DFT results

According to DFT-PBEsol, CdP2 [Pna21, orthorhombic] ((001)-plane biaxial strain: -1.2%) has a volume of 22.5 Å³/atom. Experimentally, unstrained CdP2 (Pna21) has a volume of 23.07 Å³/atom (diffraction).
According to HISS, AuCuCl6 [R-3, rhombohedral] has a mean electron mass of 0.94 m_e.
According to DFT-r2SCAN, BaTiO3 [Amm2, orthorhombic] (under +0.75% shear between [001] and [010]) has a lowest optical phonon at the zone centre (negative if imaginary) of -70.76 cm⁻¹, a mean electronic relative permittivity of 5.295 and a long-wavelength refractive index (mean over directions) of 2.301. In the lab, unstrained BaTiO3 (P4mm) shows an electronic permittivity of 5.76 (square of refractive index). In the lab, unstrained BaTiO3 (orthorhombic, Amm2) shows a refractive index of 2.395 (at 589 nm, least principal value).
According to MACE-MPA-0 (machine-learned potential), La3AlO [P4/mmm, tetragonal] (remark: without LO-TO splitting) has a top optical phonon of 248 cm-1.
According to DFT-PBEsol, K4ZnSb2 [R-3m, rhombohedral] (remark: without LO-TO splitting) has a top optical phonon of 282 cm-1.
At the HSE06+D3(BJ) level, C6N6O3 [P63/m, hexagonal] shows an energy of formation of 0.11 eV/atom.
At the DFT-HSE06 level, TiAlRu2 [C2/m, monoclinic] shows a calculated band gap of 0.00 eV.
According to DFT-r2SCAN, SrNi2As2 [P-3m1] has a phonon-limited resistivity at 300 K of 17.5 μΩ cm.
At the DFT-r2SCAN level, beta-cristobalite SiO2 [I-42d, tetragonal] shows a volume of 15.0 Å³/atom. Experimentally, SiO2 (P3221) has a volume of 12.56 Å³/atom (diffraction).
At the DFT-PBEsol level, CuAgAl2O4 [P-6m2, hexagonal] (superlattice with a 1 + 1 repeat) shows a volume of 10.4 Å³/atom.
At the DFT-PBEsol level, Al2CS [I-42d, tetragonal] shows a mean electron mass of 0.32 m_e.
According to DFT-r2SCAN, Sc3HfAl2Rh6 [Immm, orthorhombic] has a density of states within about 0.4 eV of the Fermi level of 0.378 states/eV per atom, a shear modulus (Hill average) of 67.85 GPa, a Young's modulus (Hill average) of 180.3 GPa, a highest zone-centre vibration of the computed cell of 304.1 cm⁻¹, an energy of mixing from ScHfRh2 and ScAlRh2 in the Fm-3m structure of 11.65 meV/atom and a Poisson's ratio (Hill average) of 0.329.
According to B3LYP+SOC, FrPbF3 [R3c, rhombohedral] has a calculated band gap of 4.18 eV.
According to r2SCAN50, BeO [I4/m, tetragonal] ((001)-plane biaxial strain: +4.5%) has a calculated smallest direct gap of 10.98 eV. Experiment gives unstrained BeO (wurtzite, P63mc) a band gap of 10.6 eV.
At the r2SCAN+rVV10 level, SnSiGe2 [C2/m] shows an energy of formation of 0.06 eV/atom.
At the DFT-HSE06 level, In3Ga2P2As3 [C2] (on the lattice of In3Ga2P2Sb3) shows a calculated band gap of 0.20 eV.